Calculated properties

According to r2SCAN, TaRh2Ni in P4/mmm, #123 has a formation enthalpy of -0.54 eV atom⁻¹.
According to HSE06, NaAgGa2Te4 in I-4, #82 (remark: doubtful: the cell and its end members may not have kept one structure) has an enthalpy of mixing ΔH_mix from the I-42d end members AgGaTe2 and NaGaTe2 of 19.39 meV/atom.
At the BEEF-vdW level, NbTiMo2 in Imm2, #44 shows a density of states N(E) averaged over approximately EF ± 0.2 eV of 0.919 states/eV per atom and a mean Fermi speed of 4.049 10⁵ m/s.
According to HSE06, Sc2AlN3 in Pmmn, #59 has a calculated Eg^dir of 1.526 eV and a hole effective mass mh* harmonically averaged over directions of 0.389 m₀.
At the rSCAN level, MnP-type IrSi in Pnma, #62 shows a density of states N(E) averaged over approximately EF ± 0.2 eV of 0.411 states/eV per atom.
According to PET-OMAD-S (machine-learned potential), ordered InSb0.75P0.25 in P-43m, #215 has a formation enthalpy of -0.08 eV atom⁻¹.
At the HISS level, ScLaPt2Al2 in P-3m1, #164 shows a cell volume per atom of 20.1 Å3/atom.
According to HSE06, YMgLa2 in Fm-3m, #225 has a density of states N(E) averaged over approximately EF ± 0.2 eV of 0.999 states/eV per atom, a mean Fermi speed of 3.785 10⁵ m/s, a Hill-averaged shear modulus GH of 14.63 GPa, an E_VRH of 38.32 GPa, a stiffness matrix element C11 of 37.72 GPa and a stiffness matrix element C12 of 31.39 GPa.
At the r2SCAN level, LiSb3O4Cl2 in Amm2, #38 shows a lattice parameter a of 5.294 Å, a b lattice parameter of 5.305 Å, a unit cell dimension c of 11.78 Å, a density of 5.092 g/cm^3 and an average distance from each atom to its closest neighbor of 2.325 Å.
According to HSE03, TiMo3 in Immm, #71 has a calculated band gap of 0.00 eV.
According to HSE06, RbCa2Cl5 in Immm (at 4.5 GPa) has a calculated band gap of 6.00 eV.
At the HSE06 level, alpha-quartz GeO2 in P3121, #152 shows a cell volume per atom of 14.1 Å3/atom. In experiments on GeO2 (P3121), the volume is 13.53 Å³/atom (diffraction).
According to r2SCAN, MgSeO4 in I-4 (-1.5% biaxial strain in the (001) plane) has a relative change in the (001) interplanar spacing of 1.677 %.
According to PBEsol, GePb2Si2C4Sn in P1 (+1% uniaxial strain along [001]) has a minimum optical phonon frequency ω_min at the Γ point (imaginary modes negative) of 84.25 cm⁻¹.
At the r2SCAN+SOC level, ScMnRhPt in F-43m, #216 shows a total magnetic moment per atom of 1.22 μB per atom.
At the r2SCAN level, Nb3MoRu2 in Cmmm, #65 shows a minimum optical phonon frequency ω_min at the Γ point (imaginary modes negative) of 118.0 cm⁻¹.
According to BEEF-vdW, Sb2CrO2Te3 in I4/mmm, #139 has a cell volume per atom of 22.4 Å3/atom.
At the r2SCAN level, B3GaP4 in P3m1, #156 shows a density of states N(E) averaged over approximately EF ± 0.2 eV of 0.058 states/eV per atom.
According to HSE06, Y6InBiC2 in Fm-3m, #225 has a density of states N(E) averaged over approximately EF ± 0.4 eV of 0.390 states/eV per atom, a Hill-averaged shear modulus GH of 65.53 GPa, an E_VRH of 155.6 GPa, a stiffness matrix element C11 of 180.6 GPa, a stiffness matrix element C12 of 34.06 GPa and a stiffness matrix element C44 of 60.82 GPa.
At the PBEsol level, orthorhombic tridymite (SiO2) in C2221, #20 shows a minimum optical phonon frequency ω_min at the Γ point (imaginary modes negative) of 40.90 cm⁻¹.
At the PET-MAD-S 1.6+D3(BJ) (machine-learned potential) level, MgCdSi2As4 in I-4, #82 shows a minimum optical phonon frequency ω_min at the Γ point (imaginary modes negative) of 68.08 cm⁻¹, an average κL at 300 K of 11.10 W/(m·K), a lattice thermal conductivity κ⊥ (normal to c) at 300 K of 11.45 W/(m·K), a c-axis lattice thermal conductivity at 300 K of 10.39 W/(m·K) and a lattice thermal conductivity (κxx + κyy + κzz)/3 at 300 K with one isotope per element of 11.32 W/(m·K).
According to MACE-MPA-0+D3(BJ) (machine-learned potential), BeZn3Te4 in R3m has a cell volume per atom of 26.9 Å3/atom.
At the PET-MAD-S 1.6+D3(BJ) (machine-learned potential) level, Sn2GeSSe5 in P3m1, #156 shows a cell volume per atom of 24.4 Å3/atom.
According to LDA, Cs2SrOsO6 in Fm-3m, #225 (remark: without LO-TO splitting) has a maximum zone-center phonon frequency (no LO-TO splitting) of 835 cm⁻¹.
At the r2SCAN level, K2TeO3 in Cc, #9 shows a minimum optical phonon frequency ω_min at the Γ point (imaginary modes negative) of 54.17 cm⁻¹, an ε∞ (isotropic average) of 2.769 and a long-wavelength index of refraction (isotropic average) of 1.664.
At the PBEsol level, ScTaB4 in P6/mmm, #191 shows a resistivity ρ at 300 K of 7.6 uOhm cm.
At the r2SCAN+D3(BJ)-ATM level, Cs3RbLi2P2 in Pm, #6 (under uniaxial strain of -3% in the [100] direction) shows an ε∞ (isotropic average) of 5.450 and a long-wavelength index of refraction (isotropic average) of 2.334.
According to PET-MAD-S 1.6 (machine-learned potential), Rb2SnF2Cl4 in C2/m, #12 has a minimum optical phonon frequency ω_min at the Γ point (imaginary modes negative) of -42.37 cm⁻¹.
According to r2SCAN, PtIr2Cu in P4/mmm, #123 has a density of 19.25 g/cm^3, an average distance from each atom to its closest neighbor of 2.657 Å, a lattice parameter a of 2.731 Å, a unit cell dimension c of 7.436 Å and an average nearest-neighbor distance at the 12-coordinate Pt site of 2.730 Å.
According to r2SCAN, K2MgC2O6 in R-3m, #166 has a minimum optical phonon frequency ω_min at the Γ point (imaginary modes negative) of 83.60 cm⁻¹.
At the BEEF-vdW level, TaCo2Al in Fm-3m shows a density of states N(E) averaged over approximately EF ± 0.2 eV of 0.269 states/eV per atom, a mean Fermi speed of 3.888 10⁵ m/s, a spin polarisation of the electronic states near the Fermi level of 81.37 % and a maximum atom-resolved spin moment of 1.037 Bohr magnetons. Experiment gives it an ordered moment of 0.75 μB (for Co).
At the PBEsol level, Ga2SiTe in I-42d, #122 (under uniaxial strain of +1% in the [001] direction) (remark: without LO-TO splitting) shows a maximum zone-center phonon frequency (no LO-TO splitting) of 400 cm⁻¹.